Computed values

formula, space group, case, functional, remark, result, experiment
InGaSb2, No. 21, "V_Ga⁰ center (site 1 of 2), vs. pure elements, 36 atoms/cell", PBEsol, -, defect formation energy 0.6 eV, -
SrMg2Ir2, -, "(100)-oriented film, thickness ≈ 11 Å, indices referred to the ordered cell, Rh substituted for the outermost Ir", HISS, -, work function 3.7 eV, -
MgScGa, P63/mmc, "neutral Ga vacancy, 36-atom cell", r2SCAN+D3(BJ)-ATM, -, density of states within about 0.4 eV of the Fermi level 0.381 states/eV per atom, -
TaAt4, No. 12, -, rev-vdW-DF2, doubtful: it includes the strain energy of another functional's geometry, energy of formation -0.4 eV per atom, -
CdAs2, No. 98, "Bi_Cd center, site fraction 1/8", BLYP, doubtful: it includes the strain energy of another functional's geometry, substitution energy 1.0 eV, -
Sn2S3, P21/m, "sheet, 2 layers", HSE06, -, computed smallest direct gap 1.727 eV, -
Fr2PdAs, No. 38, -, r2SCAN, -, volume 39 Å³ per atom, -
BeZn3S4, I-42m, "(100) surface, 5.2 Å film", HSE06, -, ionization potential 6.8 eV, -
CoTeBr, No. 59, -, r2SCAN+rVV10, -, lattice constant a 3.613 Å; lattice constant b 5.123 Å; lattice constant c 7.486 Å; density 6.385 g/cm³; mean distance to the nearest neighbour 2.452 Å; mean spacing of the layers 7.486 Å, -
InAl2PSb2, P3m1, "(11-20) surface, 6.4 Å film", HSE06, -, electron affinity 4.6 eV, -
CdHgTe2, No. 156, "Cd_Te⁰ center (site 6 of 6), vs. pure elements, 36 atoms/cell", r2SCAN, -, defect formation energy 2.1 eV, -
Ni3In2Se2, R-3m, -, r2SCAN, -, lattice constant a 5.418 Å; lattice constant c 14.16 Å, "a = 5.43, c = 14.24 Å (295 K, powder XRD)"
MoCrC2, No. 164, -, LDA, -, density of states within about 0.4 eV of the Fermi level 0.502 states/eV per atom, -
Sb2SeTe2, No. 62, "Sb_Se⁰ center, 40-atom supercell", PBEsol, "doubtful: the moment doesn't fit the electron count, so bands are partly filled on this k-mesh", computed gap between filled and empty levels 0.000 eV, -
InGaSe3, No. 11, "two-dimensional structure, 2-layer slab", HSE12, -, computed band gap 2.2 eV, -
Ti4CoZn3(110) slab, No. 123, slab thickness = 10.7 Å, SOGGA, -, density of states within about 0.2 eV of the Fermi level 0.891 states/eV per atom; spin polarisation near the Fermi level 3.24 %; largest spin moment on one atom 0.863 μB, -
TaMoSe4, Cm, "sheet, 2 layers", PBEsol, doubtful, work function 5.3 eV, -
Sc3Sb2S(11-20) slab, No. 164, slab thickness = 7.8 Å, PBEsol, -, surface energy 1.0 J/m², -
Zr3IrRhAuZn3, No. 143, "Li_Zn center, site fraction 1/9", r2SCAN, -, substitution energy 0.5 eV, -
Ti3CoNi2, No. 71, -, MACE-MPA-0 (machine-learned potential), -, volume 14 Å³ per atom, -
Ru2CuO6, No. 136, "H_i⁰ center, vs. pure elements, 36 atoms/cell", r2SCAN+D3(BJ), -, defect formation energy -0.9 eV, -
Zr4CrZn3(110) slab, No. 123, slab thickness = 9.3 Å, LDA, doubtful: it includes the strain energy of another functional's geometry, surface energy 2.2 J/m², -
CuCo2As2O8(001) slab, No. 2, slab thickness = 6.2 Å, HSE06, -, computed band gap 2.9 eV, -
Bi5SbS3Te6, -, two-dimensional structure, HSE06, doubtful, electron affinity 4.3 eV, -